Formula; Symmetry; Case; Method; Remark; Result; measured
KInO2; R-3m; -; GW (G₀W₀@r²SCAN); -; calculated smallest direct gap 4.134 eV; -
CdZn2S3; I-4m2; +1.5% biaxial strain in the (001) plane; HSE; -; calculated smallest direct gap 2.780 eV; -
LiZnAsO4; I-4, tetragonal; -; GGA-PBEsol; -; calculated smallest direct gap 3.475 eV; -
RbNaMgO2; C2/c, monoclinic; +3% biaxial strain parallel to (001); GW (G₀W₀@HSE06); -; calculated smallest direct gap 5.223 eV; -
GaAl3Sb3As; Pmm2, orthorhombic; -0.75% biaxial strain parallel to (100); PBE0-1/3; -; "calculated smallest direct gap 2.389 eV; energy relative to the unstrained cell 1.301 meV/atom; mean in-plane stress, positive in tension -1.025 GPa"; -
high-temperature tetragonal NbPO5; -; +1.6% biaxial strain parallel to (100); MS1; -; calculated smallest direct gap 3.935 eV; -
tetragonal Cu2HgI4; -; -; GGA-PBEsol; -; calculated smallest direct gap 0.599 eV; Cu2HgI4 (I-42m): band gap = 1.96 eV (film, optical measurement)
SrTiP2O8; P-3, trigonal; -; BLYP; -; calculated smallest direct gap 2.475 eV; -
Be4IrIn; F-43m, cubic; -; MS-B86bl; doubtful: the gap is so narrow that the bands may be crossed or inverted; calculated smallest direct gap 0.595 eV; -
ZnIn3SbTe4; P1; -; HSE; -; calculated smallest direct gap 1.503 eV; -
CaMg2Bi2; P-3m1, trigonal; at p = 0.5 GPa; DSH; -; calculated smallest direct gap 1.095 eV; -
AlAsO4; I-4, tetragonal; +2% biaxial strain parallel to (001); r²SCAN; -; calculated smallest direct gap 5.222 eV; -
Cu2GaAlSe4; I-4, tetragonal; [110]–[001] shear strain: +1.8%; HSE; -; "calculated smallest direct gap 1.775 eV; energy relative to the unstrained cell 0.935 meV/atom; shear stress 0.755 GPa"; -
Ga3Al3P2Bi4; P3m1, trigonal; -; revM06; doubtful; calculated smallest direct gap 0.162 eV; -
ScInAl2N4; P-4m2, tetragonal; +1.2% biaxial strain parallel to (100); r²SCAN; -; calculated smallest direct gap 2.306 eV; -
BaCaBeSb2; Cmc21; +0.8% biaxial strain in the (100) plane; r²SCAN; -; calculated smallest direct gap 0.708 eV; -
GaAl7N8; Cmmm, orthorhombic; -; r²SCAN; -; calculated smallest direct gap 4.625 eV; -
In4AlPSb4; R3m; -; HISS; doubtful; calculated smallest direct gap 0.315 eV; -
YFI2; P6_3/mmc, hexagonal; -1.5% biaxial strain parallel to (11-20); vdW-DF; -; calculated smallest direct gap 2.651 eV; -
CdZnSeTe; I2_12_12_1, orthorhombic; at p = 2 GPa; HSE; -; calculated smallest direct gap 1.669 eV; -
Mg7Se2Te5; R3m, rhombohedral; [11-20]–[0001] shear strain: +3.6%; DFT-LDA; -; calculated smallest direct gap 1.652 eV; -
Mg3BN3; P4/mmm; +2% uniaxial strain along [001], other dimensions held; r²SCANh; -; "calculated smallest direct gap 1.663 eV; energy relative to the unstrained cell 3.627 meV/atom; uniaxial stress, positive in tension 5.689 GPa"; -
beta-TaNO; P21/c; -0.8% biaxial strain in the (010) plane; PBE0+SOC; -; calculated smallest direct gap 3.993 eV; unstrained TaNO (P21/c): smallest direct gap = 2.67 eV (powder, optical)
Mg2Cd2SSe2Te; Amm2, orthorhombic; -; r²SCAN; -; calculated smallest direct gap 1.584 eV; -
ZnAl2HfO6; R3, rhombohedral; -; HSE; -; calculated smallest direct gap 6.203 eV; -
MgZn4S5; I-4, tetragonal; -; B3PW91; -; calculated smallest direct gap 3.875 eV; -
ZnHg4S4Te; I-4, tetragonal; -; LC-ωPBE; -; calculated smallest direct gap 5.354 eV; -
Bi2O2Se; I4/mmm; at 5 GPa; DD-r²SCANH; -; calculated smallest direct gap 2.283 eV; -
ZrSi2C3; Imm2, orthorhombic; -; HSE; -; calculated smallest direct gap 1.109 eV; -
SnS; P6_3mc, hexagonal; -; HISS; -; calculated smallest direct gap 0.921 eV; SnS (alpha-SnS, orthorhombic Pnma): smallest direct gap = 1.3 eV (single crystal, 300 K, spectroscopic ellipsometry)
Al8P4As3Sb; P3m1, trigonal; -; HSE; -; "calculated smallest direct gap 1.222 eV; hole mass (harmonic mean over directions) 0.286 m_e"; -
Ga5P2As2Sb; I-4m2; -; HSE; -; calculated smallest direct gap 1.314 eV; -